Computed values

* Cu1 Mo1 Zn1 (space group P4mm, tetragonal): AM05 mean atomic volume 13 Å^3/atom
* CsNaSeF6 (space group P312), -2% biaxial strain in the (0001) plane: LDA mean atomic volume 19 Å^3/atom
* wurtzite GaAs (space group P63mc), +1.5% biaxial strain in the (11-20) plane: r2SCAN+D3(BJ)-ATM mean atomic volume 23 Å^3/atom; vs lab value: unstrained GaAs (F-43m): volume = 22.59 Å³/atom (diffraction)
* Ge1 O4 Ti1 (space group C222_1, orthorhombic): HSE06 mean atomic volume 21 Å^3/atom
* Al1 Co3 Mn2 (space group Cmmm, orthorhombic), +1.5% biaxial strain parallel to (100): r2SCAN mean atomic volume 12 Å^3/atom
* alpha-quartz SiO2 (space group P3221): PET-OMAD-S (machine-learned potential) mean atomic volume 13 Å^3/atom; vs lab value: volume = 12.56 Å³/atom (diffraction)
* δ′-NbN, at 2.5 GPa: PBEsol mean atomic volume 10 Å^3/atom; vs lab value: NbN (P63/mmc) at ambient pressure: volume = 10.55 Å³/atom (diffraction)
* Cd4 Mg1 S2 Te3 (space group R3m, rhombohedral): LDA mean atomic volume 29 Å^3/atom
* Cd2 Mg1 Se1 Te2 (space group P3m1, trigonal): MACE-MPA-0 (machine-learned potential) mean atomic volume 34 Å^3/atom
* Au3Cu (space group Pm-3m), -1.5% uniaxial strain along [111]: EAM (force field) mean atomic volume 15 Å^3/atom; vs lab value: unstrained Au3Cu (Pm-3m): volume = 15.58 Å³/atom (diffraction)
* Au1 Mg4 Pt3 Sb4 (space group P-43m, cubic): LDA mean atomic volume 20 Å^3/atom
* Sn2GeC5 (space group Pm): HISS mean atomic volume 15 Å^3/atom
* L10 MnPt: HSE12 mean atomic volume 15 Å^3/atom; vs lab value: volume = 13.79 Å³/atom (diffraction)
* Al1 La1 (space group Pm-3m, cubic): vdW-DF-C09 mean atomic volume 27 Å^3/atom
* Ir2 O8 Ta1 V1 (space group Immm, orthorhombic), +0.5% biaxial strain parallel to (001): N12 mean atomic volume 11 Å^3/atom
* Br3 In1 (space group C2/m, monoclinic): r2SCAN+D3(BJ) mean atomic volume 31 Å^3/atom; vs lab value: volume = 30.33 Å³/atom (diffraction)
* Cu1 Ni1 Pb2 (space group P-3m1, trigonal): PBEsol mean atomic volume 19 Å^3/atom
* Mg3HgZn2Te6 (space group P3m1): HSE06 mean atomic volume 32 Å^3/atom
* In4AlPSb4 (space group R3m): mBEEF mean atomic volume 32 Å^3/atom
* Al1 C2 F4 Lu3 (space group Cm, monoclinic): PBEsol (remark: doubtful: two programs disagree under PBEsol) mean atomic volume 13 Å^3/atom
* O4 Sc1 V1 (space group P2/c, monoclinic), at 12 GPa: PBEsol mean atomic volume 9 Å^3/atom; vs lab value: O4 Sc1 V1 (I41/amd) at ambient pressure: volume = 11.79 Å³/atom (296 K, diffraction)
* Ag4 Ba3 Sr1 Te6 (space group Cm, monoclinic): r2SCAN mean atomic volume 33 Å^3/atom
* Cu2 Mg1 Se1 Si1 Te3 (space group Cm, monoclinic): PBEsol mean atomic volume 26 Å^3/atom
* Li3 Tl1 (space group Fm-3m, cubic): HSE06 mean atomic volume 18 Å^3/atom; vs lab value: volume = 18.55 Å³/atom (diffraction)
* I1 Mg1 O6 Tl1 (space group P312, trigonal), at 12 GPa: HSE06 mean atomic volume 11 Å^3/atom
* Ag1 Al1 Se1 Te1 (space group Cc, monoclinic): PET-OMAD-S (machine-learned potential) mean atomic volume 27 Å^3/atom
* K2OsO2Br3Cl (space group Fmm2): MS0 mean atomic volume 27 Å^3/atom
* Ge1 Na1 P1 (space group P6_3mc, hexagonal): PET-OMat-S (machine-learned potential) mean atomic volume 22 Å^3/atom
* AuSbS2 (space group Pm): r2SCAN+D4 mean atomic volume 26 Å^3/atom
* Al1 Ga1 Te3 (space group Cmc2_1, orthorhombic): SCAN+rVV10 mean atomic volume 29 Å^3/atom
* LaAlCl6 (space group Fm-3m): PET-MAD-S 1.6 (machine-learned potential) mean atomic volume 33 Å^3/atom
* NaAcSeTe (space group R3m): r2SCAN mean atomic volume 34 Å^3/atom